Computed values

Formula	Symmetry	System	Method	Remark	Calculated VBM–CBM gap [eV]	measured
La7TbBi7IO32	P1	-	HSE06	4f levels left out	1.44	-
Cs2MgBr4	#139	-	HSE06	-	5.00	-
Mg4HgAl2Se8	#3	-	r2SCAN	-	1.93	-
Ba3Y2O6	R-3c	-	HSE06	-	4.99	-
Na7TlCl8	#123	-	HSE06	-	4.08	-
GaAl31Sb38	R3	-	r2SCAN+rVV10	-	0.90	-
AgAlSnSe4	I-4	-	HSE06	-	2.16	AgAlSnSe4 (tetragonal): band gap = 1.85 eV
CuSi2N3	#36	-	DD-RSH-CAM with spin-orbit coupling	-	4.44	-
KMgBi	#194	-	HSE06	-	0.67	KMgBi (P4/nmm): band gap = 0.02 eV (single crystal, 5.2 K, scanning tunnelling spectroscopy)
K5Pt2H2S4O12ICl4	#8	start: r²SCAN	GW (G0W0@r2SCAN)	-	2.83	-
V3WC4	#221	-	r2SCAN	-	0.00	-
Ba2Ca3Si2N6	C2/m	-	DD-r2SCANH with spin-orbit coupling	-	3.22	-
Sc5Zr2N9	#123	-	r2SCAN	-	0.00	-
CaAl2As2	#166	-	HSE06	-	0.73	-
nitronium hexafluoroantimonate ((NO2)SbF6)	#65	-	G0W0 with spin-orbit coupling	-	9.50	-
Al2VS4	#164	-	HSE06	-	1.88	-
BaPd7ClF15	#146	-	r2SCAN0	-	3.83	-
Mn3FeZnAl3	P4mm	-	r2SCAN	-	0.00	-
Zn(SH)2	#43	-	HSE06	-	4.32	-
MgCd2O3	P-3m1	-	HSE06	-	1.70	-
RbBiO3	#148	-	r2SCAN	-	1.69	-
Bi2Zn3S6	#217	-	r2SCAN+rVV10	-	2.65	-
LiAgCdSiO4	#82	-	HSE06	-	2.35	-
ZnBeO2	#122	-	G0W0 with spin-orbit coupling	-	5.45	-